Computed values

We ran DFT (r2SCAN) on Cr2ThB6 (Immm, no. 71) ([001] axis strained uniaxially by -1%) and found that its V/N is 9.4 Å^3/atom. Experimentally, unstrained Cr2ThB6 (Immm) has a volume of 9.67 Å³/atom (diffraction).
We ran PBE+U on K2AgFeF6 (Fm-3m) (-2% uniaxial strain along [111]) (remark: not the ground state) and found that its highest spin moment of any atom is 4.340 μ_B.
We ran MACE-MPA-0 (machine-learned potential) on SnSi5 (Imm2, no. 44) (at 1 gigapascals) and found that its lowest zone-center optical phonon frequency (negative if imaginary) is 104.2 cm-1.
When a 2D form of tin monoselenide is calculated with PW91, the ionization potential (IP) is 4.46 eV.
We ran MACE-MPA-0 (machine-learned potential) on NiZrGe2 (Pmn21, no. 31) ((010) biaxial strain, ε = -1%) and found that its V/N is 16.2 Å^3/atom.
When Sn2InAg (C2/m, no. 12) is calculated with PET-OMAD-S (machine-learned potential) (remark: doubtful), the formation energy from the elements is 0.04 eV atom⁻¹.
When SbBPAs (R3m, no. 160) (same cell size and shape as TlBPAs) is calculated with PBE+D3, the DOS at the Fermi level is 0.431 states/eV per atom and the average vF is 5.610 10⁵ m/s.
We ran DFT (PBEsol) on GaAl3O6 (R3) (on the lattice of ScAl3O6) and found that its static k value is 12.8.
We ran DFT (PBEsol) on Al2NiTa (I4/mmm, no. 139) and found that its density of states N(E) averaged over approximately EF ± 0.2 eV is 0.818 states/eV per atom and its average vF is 2.672 10⁵ m/s.
When wurtzite aluminum nitride (uniaxial [1-100] strain of +1%, laterally clamped) is calculated with DFT (PBEsol), the lowest zone-center optical phonon frequency (negative if imaginary) is 235.6 cm-1 and the average ε∞ is 4.583. As measured, unstrained AlN (P63mc) has an electronic permittivity of 4.6.
When Ni12PtFe2Mn (R-3m, no. 166) is calculated with PET-OMat-S (machine-learned potential), the lowest zone-center optical phonon frequency (negative if imaginary) is 86.62 cm-1.
We ran DFT (PBE) on VHI (P63/mmc, no. 194) (at 8 gigapascals) and found that its unit-cell parameter a is 4.555 Å, its cell parameter along the c axis is 6.774 Å, its ρ is 4.880 g/cc, its mean nearest-neighbour distance is 2.006 Å, its d_min(V–first shell) is 1.694 Å and its distance from V to its farthest first-shell neighbor is 1.694 Å.
When BiAuIn2 (F-43m, no. 216) (same cell size and shape as Li2AuBi) is calculated with DFT (PBEsol), the density of states N(E) averaged over approximately EF ± 0.2 eV is 0.411 states/eV per atom.
We ran DFT (r2SCAN) on TiNbN2 (P4/mmm) (remark: doubtful: it includes the strain energy of another functional's geometry) and found that its energy difference ΔE with respect to the P-6m2 phase is -31.24 meV per atom.
We ran LAK on Mn2Sr2O5 (P4/mmm, no. 123) (FM ordering) and found that its density of states N(E) averaged over approximately EF ± 0.2 eV is 0.113 states/eV per atom, its spin polarization around the Fermi energy is 42.51 % and its highest spin moment of any atom is 3.390 μ_B. Measurements on Mn2Sr2O5 (Pbam) find an ordered moment of 3.44 μB (for Mn, 20 K, neutron powder diffraction).
We ran rev-vdW-DF2 on C15 CaPt2 (Fd-3m) and found that its V/N is 18.8 Å^3/atom.